When a substitutional Bi impurity at the Se site in ordered ZnS0.75Se0.25 (P63mc, #186) (sublattice concentration 1/6) is calculated with r²SCAN, the energy of substitution is 3.40 eV.
When RuNiCu2 (R3m, #160) is calculated with r²SCAN, the elastic stiffness constant C33 is 347.5 GPa, the elastic stiffness constant C44 is 73.87 GPa, the Poisson's ratio νH in the Hill approximation is 0.323, the aggregate compressional wave velocity VP is 5.665 km/s, the isotropic aggregate VS is 2.896 km/s and the θD from elastic constants is 422.9 K.
We ran SevenNet-l3i5 (machine-learned potential) on Ba2LaRuS5O (I4mm, #107) (remark: not the ground state; doubtful: the cell and its end members may not have kept one structure) and found that its ΔH_mix relative to Ba2LaRuO6 (Fm-3m) and Ba2LaRuS6 (Fm-3m) is 8.120 meV per atom.
We ran DFT-LDA on InAl2N3 (Cc) (remark: doubtful: it includes the strain energy of another functional's geometry) and found that its ΔHf is -1.19 eV/atom.
We ran r2SCAN+D3(BJ) on the Cd4ZnSSe4 (11-20) surface (R3m, #160) (film 8.4 angstroms in thickness) and found that its electron affinity (EA) is 4.12 eV.
When a neutral Bi antisite on the Sr site in LiSrBi (Pnma, #62) (24-atom host supercell, chemical potentials taken from the elemental phases) is calculated with HSE (remark: doubtful: it includes the strain energy of another functional's geometry), the formation energy E_f is 2.88 eV.
When a substitutional In impurity at the Zn site in YRu2Zn2C (P4/mmm, #123) (In doping level: 25%) is calculated with HSE, the near-Fermi-level density of states (DOS, window half-width ≈ 0.4 eV) is 0.287 states/eV per atom.
We ran GGA-PBEsol on the Zr6CO2 (10-10) surface (P-31m, #162) (film 14.6 angstroms in thickness) and found that its theoretical E_gap is 0.00 eV.
When a substitutional Ga impurity at the Zn site (site 2 of 3) in Sr2Zn4InAl3 (C222, #21) (sublattice concentration 1/12) is calculated with r²SCAN, the near-Fermi-level density of states (DOS, window half-width ≈ 0.4 eV) is 0.334 states/eV per atom.
When the Fe8Si (101) surface (I4/mmm, #139) (film 9.3 angstroms in thickness) is calculated with HISS, the theoretical E_gap is 0.00 eV.
We ran r²SCAN on Zr4IrPt7Ag4 (C2) (far pair) (remark: doubtful) and found that its pair binding energy (negative = bound) is 0.037 eV.
When a substitutional N impurity at the C site (next to 2 Ge and 2 Si) in ordered Ge1.5Si3.5C (Cm, #8) (sublattice concentration 1/6) is calculated with GFN1-xTB (tight binding) (remark: doubtful: this method may have relaxed the cell to another structure than the given one), the near-Fermi-level density of states (DOS, window half-width ≈ 0.4 eV) is 0.203 states/eV per atom.
We ran optB88-vdW on a substitutional Sn impurity at the As site (next to 1 As and 5 In) in ordered In0.5Ga0.5As (Amm2, #38) (sublattice concentration 1/24) (remark: doubtful: it includes the strain energy of another functional's geometry) and found that its energy of substitution is 0.44 eV.
We ran DFT-LDA on Hg substituting for Ga (next to 3 P and 1 Sb) in Ga2Al2P3Sb (Pm) (1 in 8) (remark: doubtful: it includes the strain energy of another functional's geometry) and found that its energy of substitution is 1.28 eV.
When BiBr (P-1) is calculated with HISS, the theoretical largest spacing between adjacent energy levels near the Fermi level is 1.150 eV and the theoretical electronic gap between occupied and empty levels is 1.150 eV. In the lab, BiBr (C2/m) shows a band gap of 0.26 eV (4.2 K, scanning tunnelling spectroscopy away from step edges).
When CaAg4Al6 (P-6m2, #187) is calculated with HSE03, the near-Fermi-level density of states (DOS, window half-width ≈ 0.4 eV) is 0.264 states/eV per atom.
When a neutral As antisite on the P site in InAl3P2As2 (P-4m2, #115) (32-atom host supercell, chemical potentials taken from the elemental phases) is calculated with PET-OMat-S (machine-learned potential), the formation energy E_f is 0.24 eV.
When the Hf4FePt (101) surface (P4/mcc, #124) (film 8.3 angstroms in thickness) is calculated with BLYP, the theoretical E_gap is 0.00 eV.
When Pb substituting for Ga (next to 2 As and 2 Se) in AgGa3As2Se2 (P-4m2) (1 in 12) is calculated with HSE (remark: doubtful: it includes the strain energy of another functional's geometry), the energy of substitution is 1.76 eV.
We ran MACE-MPA-0 (machine-learned potential) on a substitutional Bi impurity at the Sc site in Sc2Zr3N4 (P-3m1, #164) (sublattice concentration 1/8) and found that its energy of substitution is 7.53 eV.
When Zn3CdGe2Pb2As8 (C2, #5) is calculated with AM05, the theoretical E_gap is 0.00 eV.
We ran GGA-PBEsol on the neutral O vacancy (4-fold site) in Na2Li2IrO4 (C2/m, #12) (27-atom host supercell, chemical potentials taken from the elemental phases) and found that its formation energy E_f is 4.17 eV.
When a neutral Ir vacancy (13-fold site) in Ir3Ge (I4/mcm) (32-atom cell, Ir-rich) is calculated with HSE (remark: doubtful: it includes the strain energy of another functional's geometry), the formation energy E_f is 1.81 eV.
We ran GGA-PBEsol on GdBiSO2 (Cm, #8) and found that its D_calc is 7.204 g/cm³, its mean nearest-neighbour (NN) spacing is 2.314 Å, its lattice parameter a is 8.581 Å, its b lattice parameter is 10.91 Å, its c-axis lattice parameter is 4.251 Å and its conventional unit cell angle β is 94.24 °.